| Crystal | Space group | Case | Method | Remark | Result | observed |
|---|---|---|---|---|---|---|
| 0.7-micron-thick In2AsP with 1E15/cm³ doping | - | - | VASP (mBJ) | - | V_(BR) 28.2 V; base-10 logarithm of the tunnel current density at breakdown -5.42 A/cm²; electron ionization threshold Eth 3.02 eV; electron drift velocity at the onset of breakdown 0.458 10⁷ cm/s; field strength for a hole impact ionisation rate of 10⁴ per cm 0.359 MV/cm | - |
| CaNd8S9F8 | P4/nmm | - | r2SCAN meta-GGA | - | V/N 18.4 Å³/atom | - |
| double perovskite Sr2MgMoO6 | I4/m | - | HSE06 hybrid DFT | - | computed min. direct gap 3.58 eV | band gap = 2.7 eV (powder, diffuse reflectance) |
| Ba2HfSe4 | I4/mmm | - | r2SCAN+rVV10 | - | computed band gap 0.80 eV | - |
| Rh2In2Pb | P-3m1 | - | r2SCAN meta-GGA | - | net spin moment 0.00 μB per atom | - |
| Heusler Ru2TaGa | Fm-3m | (331) surface | r2SCAN meta-GGA | - | surface energy 2.99 J m-2 | - |
| YScPd2 | Fm-3m | - | GGA-PBE | - | ρ_calc 7.18 g/cm³; formation energy ΔEcp relative to the most competing phases 42 meV/atom; atomization energy per atom 4.79 eV/atom; total DOS at the Fermi energy 0.66 per eV per atom | - |
| Co2PtCu | R-3m | - | r2SCAN meta-GGA | the magnetic order is undecided | max. atomic moment 2.07 μB; magnetisation μ0M 0.98 T; magnitude of the spin polarization at the Fermi level 43 % | - |